Simulation summary

Q: What does r2SCAN+rVV10 give for cadmium selenide (space group R-3m)?
A: The crystal density is 5.331 g cm⁻³, the average nearest-neighbour interatomic distance is 2.560 Å, the unit-cell parameter a is 4.350 Å, the c lattice constant is 21.83 Å and the ⟨d⟩ from the Cd site to its 3 NNs is 2.560 Å.
Experimentally, CdSe (cadmoselite, wurtzite type, P63mc) has a density of 5.66 g/cm³ (X-ray density).

Task: estimate the MACE-MPA-0 (machine-learned potential) result for Y2IrSi (space group Amm2).
Answer: lowest zone-centre optic mode frequency (negative when imaginary) 96.58 cm⁻¹

Task: estimate the r²SCAN result for high-temperature hexagonal barium monoaluminate.
Answer: volume 15 Å3/atom
When BaAl2O4 (P6322) is measured, the volume is 14.88 Å³/atom (diffraction).

Q: What does GGA-PBEsol give for TiGe3C4 (space group P3m1)?
A: The compression modulus is 178 GPa.